compound; symmetry; case; functional; volume per atom [Å³ per atom]; experimental value
ordered Mg0.4Zn0.6O; I-4m2; uniaxial strain ε = -0.75% along [001]; rigid-ion Morse (force field); 11.8; -
E-phase TiNiSi; -; -; GGA-PBE; 13.2; volume = 13.19 Å³/atom (diffraction)
magnesium tin oxide MgSn3O4; P4mm; pressure: 4 GPa; MACE-MPA-0+D3(BJ) (machine-learned potential); 15.7; -
matlockite (PbFCl); P4/nmm; +1.5% biaxial strain in the (001) plane; GGA-PBE; 21.3; unstrained PbFCl (P4/nmm): volume = 20.31 Å³/atom (diffraction)
B2 YZn; -; -; GGA-PBE; 22.9; volume = 22.56 Å³/atom (diffraction)
hcp Nb; P6_3/mmc; -; optB88-vdW; 18.8; Nb (Im-3m): volume = 18.56 Å³/atom (diffraction)
gamma-Ge3N4; -; -; GGA-PBEsol; 10.0; -
HfGe3O8; P-4m2; pressure: 12 GPa; GGA-PBE; 11.0; -
RuCoNiSi6; I4mm; at 3 GPa; SevenNet-0 (machine-learned potential); 13.6; -
scandium indium nitride Sc2InN3; C2/m; -; GGA-PBEsol; 11.6; -
lutetium niobium oxide LuNbO4; P-4m2; pressure: 4 GPa; GGA-PBEsol; 10.8; -
Ba2ZrTiO6; Amm2; -; GGA-PBE; 14.4; -